r2SCAN gives perovskite KCuF3 (I4/mcm, No. 140) an energy of formation of -2.39 eV per atom.
BLYP predicts that LiSrAl3N4 (P-1) has an energy of formation of -1.27 eV per atom.
PBE gives stannite Cu2CoSnS4 an energy of formation of -0.32 eV per atom.
r2SCAN+D3 predicts that 2H-MoSe2 (P63/mmc, No. 194) has an energy of formation of -0.75 eV per atom. As measured, it has a formation enthalpy of -234.4 kJ/mol (298 K, fluorine combustion calorimetry).
r2SCAN+D4 predicts that rhombohedral CrBr3 has an energy of formation of -1.09 eV per atom. Experiment gives CrBr3 (R-3) a formation enthalpy of -433 kJ/mol (298 K).
HSE06 gives B1 CaS an energy of formation of -2.32 eV per atom. Experimentally, it has a formation enthalpy of -2.5 eV/atom (cubic).
optB86b-vdW gives rock-salt ZrN (Fm-3m, No. 225) an energy of formation of -1.97 eV per atom. In the lab, it shows a formation enthalpy of -87 kcal/mol (298 K).
r2SCAN+D4 predicts that KNb3O8 (Cmcm) has an energy of formation of -2.88 eV per atom.
r2SCAN gives scacchite (MnCl2) an energy of formation of -1.62 eV per atom. Measurements on MnCl2 (R-3m) find a formation enthalpy of -1.666 eV/atom (298 K).
HSEsol gives CsYHgSe3 (Cmcm, No. 63) an energy of formation of -1.45 eV per atom.
B3LYP gives B1 RbF an energy of formation of -2.86 eV per atom. As measured, RbF (Fm-3m) has a formation enthalpy of -557.7 kJ/mol (298 K).
vdW-DF2 predicts that Nb2CAs MAX phase (P63/mmc, No. 194) has an energy of formation of -0.47 eV per atom.
PET-OMATPES (a learned potential that was trained on r2SCAN), at its own relaxed structure and not DFT's gives Ti5Si3 (P63/mcm, No. 193) an energy of formation of -0.80 eV per atom. Measurements on it find a formation enthalpy of -579 kJ/mol (hexagonal).
rev-vdW-DF2 gives YCu (Pm-3m, No. 221) an energy of formation of -0.28 eV per atom. Measurements on it find a formation enthalpy of -39 kJ/mol.
SCAN gives antiferroelectric orthorhombic PbHfO3 an energy of formation of -2.70 eV per atom.
r2SCAN0 predicts that CsNbB2O6 (Pmn21, No. 31) has an energy of formation of -2.75 eV per atom.
PBEsol gives hedenbergite (CaFeSi2O6) an energy of formation of -2.56 eV per atom. As measured, it has a formation enthalpy of -2840 kJ/mol (298.15 K, critical compilation of experimental data).
LDA gives K2Si4O9 wadeite an energy of formation of -2.99 eV per atom. Experiment gives K2Si4O9 (triclinic, P-1) a formation enthalpy of -4315.8 kJ/mol (298 K).
vdW-DF3-opt2 gives marcasite-type FeSe2 an energy of formation of -0.42 eV per atom. Experimentally, FeSe2 (Pnnm) has a formation enthalpy of -108.7 kJ/mol (powder, 298.15 K, assessed thermochemical data).
PBEsol predicts that skutterudite CoAs3 (Im-3, No. 204) has an energy of formation of -0.35 eV per atom.
rVV10 predicts that BaSn5 (P6/mmm, No. 191) has an energy of formation of -0.32 eV per atom.
RPBE predicts that β-pyrochlore RbOs2O6 has an energy of formation of -1.08 eV per atom.
PBE0 gives KCu3S2 (C2/m, No. 12) an energy of formation of -0.62 eV per atom.
LAK gives nine-layer rhombohedral BaRuO3 an energy of formation of -2.11 eV per atom.
r2SCAN gives orthorhombic Cs2SO4 an energy of formation of -2.04 eV per atom. Experiment gives it a formation enthalpy of -1443 kJ/mol, or -2.1366 eV/atom (298 K).
r2SCAN0 gives Cr23C6 (Fm-3m, No. 225) an energy of formation of 0.20 eV per atom. In the lab, it shows a formation enthalpy of -328.44 kJ/mol (298 K).
HSE06 predicts that monazite LaPO4 has an energy of formation of -3.19 eV per atom. Experimentally, it has a formation enthalpy of -1994 kJ/mol, or -3.445 eV/atom (powder, 298 K, oxide melt solution calorimetry).
revPBE gives BaMnO3 (P63mc, No. 186) an energy of formation of -2.17 eV per atom.
LAK gives InNbO4 (P2/c, No. 13) an energy of formation of -2.61 eV per atom.
MS2 predicts that HgCl (I4/mmm) has an energy of formation of -0.57 eV per atom. Experimentally, it has a formation enthalpy of -264.9 kJ/mol for Hg2Cl2 (calomel, tetragonal, 298 K).
LAK gives chalcopyrite CdSiAs2 (I-42d, No. 122) an energy of formation of -0.20 eV per atom. Measurements on it find a formation enthalpy of -74.5 kJ/mol.
HSE06+D3 predicts that CeCo3B2 (P6/mmm) has an energy of formation of -0.34 eV per atom.